DFT results

1. wurtzite SiC, from an initial WZ structure: MEAM (force field) V/N 10 Å³/atom [measured: volume 10.34 Å³/atom (diffraction)]